Calculations on Si3GeSn2(11-20) [P3m1] (hydrogen-terminated film, 6.1 Å thick) with WC yield a calculated band gap of 1.39 eV. With r2SCAN+rVV10, we obtain for Ru2PtNi2Al5 [P4/mmm] a calculated band gap of 0.00 eV. With HSE06@PBE, we obtain for CdInGaSe4 [I-4] a calculated band gap of 1.90 eV. With HSE06, we obtain for the (11-20) surface of AlCu2InO4 [P-3m1] (7.8 Å film) a calculated band gap of 1.48 eV. With PBEsol+D3(BJ), we obtain for ordered In0.5Al0.125Ga0.375As0.5Sb0.5 [R3m] a calculated band gap of 0.00 eV. Calculations on cesium hexafluorosilicate(110) [Fm-3m] (slab thickness = 12.5 Å) with HSE06@PBE yield a calculated band gap of 8.59 eV. When bulk MgGeO3 (Pbca) is measured, the optical gap is 5.68 eV (polycrystal, 295 K, diffuse reflectance). Calculations on the (11-20) surface of ilmenite-type MgGeO3 [R-3] (4.9 Å film) with LDA yield a calculated band gap of 2.72 eV. As measured, Mg0.5Zn0.5O (alloy) has a band gap of 4.5 eV (film, metastable solid solution). With PBE, we obtain for ordered Mg0.5Zn0.5O(10-10) [R-3m] (slab thickness = 4.4 Å) a calculated band gap of 0.89 eV.